We ran AM05 on Ta2Re intermetallic (I4/mmm) (on the lattice of Ta2Cr) and found that its calculated energy band gap is 0.0 eV. When NbRu2Fe intermetallic (P4/mmm) is calculated with rVV10, the volumetric magnetocrystalline anisotropy Kmc (positive for easy axis, negative for easy plane) is -0.946 MJ/m³, the mL (most magnetic element) is 0.081 μ_B, the Poisson's ratio from the Hill-averaged bulk and shear moduli is 0.323, the longitudinal sound velocity vl (polycrystalline) is 5.841 km/s, the isotropic aggregate VS is 2.988 km/s and the elastic Debye temperature θD is 404.2 K. When the lanthanum tin selenide La4SnSe3 (I4/mmm) (-2.25% uniaxial strain along [110], other dimensions held) is calculated with r²SCAN, the mean NN distance is 3.079 Å, the minimum first-shell distance around La is 3.069 Å and the largest La–ligand distance in the first coordination shell is 3.171 Å. We ran PBEsol+DMFT on VMn8 (I4/mmm) and found that its largest screened d-shell local moment in the paramagnetic phase is 1.179 μ_B, its largest instantaneous d-shell magnetic moment is 2.270 μ_B and its quasiparticle mass enhancement is 2.163. We ran PET-OMat-S+D3(BJ) (machine-learned potential) on the cesium potassium lead arsenide CsKPb2As2 (P3m1) and found that its lowest zone-centre optic mode frequency (negative when imaginary) is 29.55 1/cm. When Sc8C2N2Se3S (C2/m) (-4.5% biaxial strain in the (001) plane) is calculated with r²SCAN, the mean atomic volume is 15 Å3/atom. We ran r²SCAN on the hafnium zirconium oxide Hf3ZrO8 (Cmmm) and found that its calculated smallest direct gap is 3.995 eV. When Mn2Co3Al intermetallic (P-3m1) is calculated with GGA-PBEsol (remark: doubtful), the density of states within about 0.4 eV of the Fermi energy is 0.689 states/eV per atom. When Ge3SSe3Te2 (P3m1) is calculated with rev-vdW-DF2, the density of states within about 0.2 eV of the Fermi energy is 0.515 states/eV per atom. We ran vdW-DF on Hf3Zr2MnGaSb2 (Amm2) (no spin) and found that its calculated energy band gap is 0.0 eV. We ran MACE-MPA-0 (machine-learned potential) on MnAl2Si (P63/mmc) and found that its elastic constant C44 is 73.76 GPa, its Poisson's ratio from the Hill-averaged bulk and shear moduli is 0.297, its longitudinal sound velocity vl (polycrystalline) is 7.325 km/s, its isotropic aggregate VS is 3.934 km/s and its elastic Debye temperature θD is 550.6 K. We ran r²SCAN on MnCd2 intermetallic (P4/mmm) (remark: not the ground state) and found that its longitudinal sound velocity vl (polycrystalline) is 3.620 km/s, its isotropic aggregate VS is 1.984 km/s and its elastic Debye temperature θD is 232.9 K. We ran GGA-PBEsol on the lutetium niobium oxide LuNbO4 (I41/amd) and found that its conduction-band effective mass is 0.99 m0. We ran r²SCAN on AlGa6AsSb6 (R3m) (-1% biaxial strain in the (0001) plane) and found that its density of states within about 0.4 eV of the Fermi energy is 0.040 states/eV per atom, its strain energy is 2.388 meV atom⁻¹ and its ⟨σ∥⟩ (tension positive) is -1.320 GPa. We ran r²SCAN on B1 YS and found that its density of states within about 0.2 eV of the Fermi energy is 0.438 states/eV per atom and its average Fermi velocity is 9.032 10⁵ m/s. We ran rev-vdW-DF2 on the tin hafnium molybdenum sulfide SnHfMoS6 (P3m1) (at 6 GPa) and found that its mean atomic volume is 19 Å3/atom. When corundum-type In2O3 (R-3c) (+4.5% shear strain between [1-100] and [11-20]) is calculated with DD-RSH-CAM, the calculated energy band gap is 3.5 eV. Experimentally, unstrained In2O3 (rhombohedral (corundum-type), from the matched diffraction card and hexagonal indexing, R-3c) has an optical gap of 3.08 eV (powder, UV-visible absorption). When Fe4Sb4Se3S (P1) (at 10 GPa) is calculated with r²SCAN (remark: doubtful), the direction-averaged hole mass mh (harmonic mean) is 0.871 m0. We ran LDA on the indium molybdenum oxide In6MoO12 (R-3) (remark: doubtful: it includes the strain energy of another functional's geometry) and found that its heat of formation is -2.0 eV per atom. When Y8Te3Se (Amm2) is calculated with GGA-PBEsol, the elastic Debye temperature θD is 257.3 K. We ran PET-OMat-S (machine-learned potential) on W3MoCu2Al10 intermetallic (P4/mmm) (-0.5% biaxial strain in the (001) plane) and found that its strain energy is 0.799 meV atom⁻¹ and its ⟨σ∥⟩ (tension positive) is -1.740 GPa. We ran rVV10 on C5H4I2OS2 (C2/c) and found that its mean atomic volume is 16 Å3/atom. We ran MACE-MPA-0 (machine-learned potential) on Pd4AuCuSn4 intermetallic (Pm) and found that its shear modulus (VRH average) is 21.42 GPa, its isotropic Young's modulus in the Voigt–Reuss–Hill (VRH) scheme is 59.85 GPa, its Poisson's ratio from the Hill-averaged bulk and shear moduli is 0.397, its longitudinal sound velocity vl (polycrystalline) is 3.559 km/s, its isotropic aggregate VS is 1.472 km/s and its elastic Debye temperature θD is 184.2 K. When Hf2N2Se (P63/mmc) (+1.6% biaxial strain in the (0001) plane, other dimensions held) is calculated with HSE06, the calculated smallest direct gap is 2.703 eV.